Calculations on the (100) surface of LaAgOSe (space group P4/nmm) (10.2 Å film) with DFT-HSE06 yield a valence band maximum below the vacuum level of 4.1 eV.
With DFT-r2SCAN, we obtain for tetragonal Hf3Pd12Ag (space group P4/mmm, No. 123) a lattice constant a of 3.975 Å and a c-axis length of 15.94 Å.
With mTASK, we obtain for Sb substituting for Te in Cd7S3Se2Te2 (space group Imm2) (1 in 4) (remark: doubtful) a total magnetization of the cell of 0.153 Bohr magnetons and a maximum site-projected spin moment of 0.037 Bohr magnetons.
With DFT-HSE06, we obtain for the (100) surface of Ag8Sb (space group I4/mmm) (8.7 Å film) a DOS near EF (about ±0.2 eV) of 0.237 states/eV per atom.
When bulk ZnMoO4 (wolframite, P2/c) is measured, the band gap is 3.22 eV. Calculations on a sheet of ZnMoO4 (space group C2/c) (2 layers) with HISS yield a calculated minimum direct band gap of 5.063 eV.
Calculations on a freestanding sheet of Ga6Se5S with DFT-HSE06 (remark: doubtful) yield an E_vac − E_CBM of 3.4 eV.
Calculations on ZrPt2Se3Te3 (space group Cm) with rVV10 yield a volume of 26 Å3/atom.
With MACE-MPA-0 (machine-learned potential), we obtain for tetragonal TiFe2Al5 (space group I4/mmm, No. 139) (remark: doubtful: it relaxed to a cell whose proportions differ from the given one's by over 8%) a polycrystalline shear modulus in the Voigt-Reuss-Hill approximation of 82.84 GPa, a VRH Young's modulus of 205.2 GPa, a single-crystal elastic constant C11 of 242.3 GPa, a single-crystal elastic constant C12 of 57.98 GPa, a single-crystal elastic constant C13 of 99.75 GPa and a single-crystal elastic constant C33 of 178.6 GPa.
With rVV10, we obtain for a neutral Cu interstitial in Hf4TaSe10 (space group C2/m) (30-atom cell, from the pure elements) (remark: doubtful: the cells may differ in a second way, such as a distortion that only some of them made, so their differences needn't come from the stated change) a formation enthalpy of 0.6 eV.
Experimentally, undoped Ag2ZnSiS4 (Pc) has an optical gap of 3.28 eV (at an unstated temperature, by diffuse reflectance spectroscopy). With DFT-PBEsol, we obtain for Hg substituting for Zn in Ag2ZnSiS4 (space group Pc) (1 in 4) a calculated widest gap in the density of states around EF of 1.418 eV and a calculated electronic gap between occupied and empty levels of 1.418 eV.
With BLYP, we obtain for trigonal Sc2Ir3Zn (space group P-3m1, No. 164) a DOS near EF (about ±0.2 eV) of 0.341 states/eV per atom.
Calculations on Te substituting for Ge in rutile GeO2 (space group P42/mnm) (1 in 16) with DFT-HSE06 yield a lattice constant a of 4.448 Å, a c-axis length of 2.902 Å, an average nearest-neighbor distance at the 6-coordinate dopant site of 2.087 Å and a volumetric strain based on volume per atom of 3.228 %.